Computed values

compound, symmetry, case, theory, remark, result, expt.
Si2CGe, P-4m2, -0.5% uniaxial strain along [100], r2SCAN, -, lowest optical phonon at the zone centre (negative if imaginary) 92.76 cm⁻¹, -
TiRu2Ni, #123, -, PBEsol, -, volume 13 Å³/atom, -
Ti2RuZn, #123, -, r2SCAN, -, "resistivity times mean free path, ρλ (in the basal plane) 24.71 10⁻¹⁶ Ω m²; resistivity times mean free path, ρλ (along c) 19.07 10⁻¹⁶ Ω m²", -
K3RbSr4Bi4, I4mm, -, MACE-MPA-0 (machine-learned potential), -, shear modulus (Hill average) 5.56 GPa; Young's modulus (Hill average) 14.58 GPa; highest zone-centre vibration of the computed cell 127.9 cm⁻¹; energy of mixing from RbSrBi and KSrBi in the P4/nmm structure 1.394 meV/atom; Poisson's ratio (Hill average) 0.312; longitudinal speed of sound in a polycrystal 2.189 km/s, -
Hf3FeRh2, P4/mmm, -, OFR2, -, density of states within about 0.2 eV of the Fermi level 0.705 states/eV per atom; spin polarisation near the Fermi level 21.24 %; largest spin moment on one atom 1.191 μB, -
Ti3Rh2Pt, #123, on the lattice of Sc3Rh2Pt, PBEsol, -, "resistivity times mean free path, ρλ (along c) 7.652 10⁻¹⁶ Ω m²", -
Rb2PtSe2, #71, on the lattice of Rb2PtS2, PBEsol, -, lowest optical phonon at the zone centre (negative if imaginary) 47.97 cm⁻¹; mean electronic relative permittivity 6.367; long-wavelength refractive index (mean over directions) 2.523, -
PbZn3S3Te, #156, on the lattice of HgZn3S3Te, r2SCAN, -, theoretical smallest direct gap 1.380 eV, -
CaSnF6, #225, at 4 GPa, SG4, -, volume 18 Å³/atom, -
3R-MoS2, #160, +3% uniaxial strain along [0001], r²SCAN+D3(BJ), without LO-TO splitting, highest zone-center phonon 471 cm-1, "unstrained MoS2 (P63/mmc): highest zone-centre phonon = 470 cm⁻¹ (300 K, infrared reflectivity)"
BeO, #136, at 5 GPa, PBEsol, -, volume 7 Å³/atom, BeO (P42/mnm) at ambient pressure: volume = 6.97 Å³/atom (diffraction)
La2H2ClI3, #156, on the lattice of Y2H2ClI3, rVV10, -, lowest optical phonon at the zone centre (negative if imaginary) 25.07 cm⁻¹, -